Simulation summary

crystal, symmetry, system, theory, remark, result, experimental value
BaSrH2Br4, "P1, no. 1", "67% unlike-species pairs, P1 ordering", DFT (LDA), -, hole eff. mass (directional harmonic avg.) 3.594 m_e, -
SrNb2O6, "P-31m, no. 162", pressure: 7.5 GPa, GLLB-SC, -, hole eff. mass (directional harmonic avg.) 1.261 m_e, -
FeNb2S6, "Cm, no. 8", [010] axis strained uniaxially by -1.6%, rVV10, doubtful: two programs disagree under rVV10, hole eff. mass (directional harmonic avg.) 2.651 m_e, -
Pb6HgSTe6, "R3m, no. 160", -, DFT-r2SCAN, -, hole eff. mass (directional harmonic avg.) 0.368 m_e, -
Li2SnBr6, "P-31m, no. 162", -, LDA+SOC, -, hole eff. mass (directional harmonic avg.) 0.885 m_e, -
Cs2SnCl2At2, "I4/mmm, no. 139", pressure: 2 GPa, mTASK, -, hole eff. mass (directional harmonic avg.) 0.266 m_e, -
Pb4HgS5, "I4, no. 79", -, WC, -, hole eff. mass (directional harmonic avg.) 0.340 m_e, -
C18H14O2S2, "P-1, no. 2", -, OFR2, doubtful, hole eff. mass (directional harmonic avg.) 1.581 m_e, -
BaSn3O4, "P-62c, no. 190", -, DFT-PBEsol, -, hole eff. mass (directional harmonic avg.) 0.801 m_e; isotropic shear modulus μ (Hill approximation) 22.13 GPa; modulus of elasticity (Hill average) 56.50 GPa; elastic stiffness c11 55.50 GPa; elastic stiffness c12 34.10 GPa, -
Ba3SnO5, P-43m, on the lattice of Ba3GeO5, OFR2, doubtful, hole eff. mass (directional harmonic avg.) 1.019 m_e, -
Y5N3O3, "Pmm2, no. 25", -, DFT-PBEsol, doubtful, hole eff. mass (directional harmonic avg.) 1.324 m_e, -
wurtz-kesterite Ag2ZnSiS4, -, -, DFT (LDA), -, hole eff. mass (directional harmonic avg.) 0.862 m_e, -
Hf2MoWO10, "Pm, no. 6", under biaxial strain of +0.5% in the (001) plane, DFT-PBEsol, doubtful, hole eff. mass (directional harmonic avg.) 2.552 m_e, -
wurtzite ZnS, "P6_3mc, no. 186", -, DFT-PBEsol, -, hole eff. mass (directional harmonic avg.) 0.439 m_e, "hole mass 0.49 m_e (in the basal plane, top)"
Ag2CdSiS3Te, Cm, +2.4% biaxial strain in the (001) plane, HLE17, -, hole eff. mass (directional harmonic avg.) 1.026 m_e, -
MgCd4Zn3Te8, P3m1, -, DFT-PBEsol, -, hole eff. mass (directional harmonic avg.) 0.227 m_e, -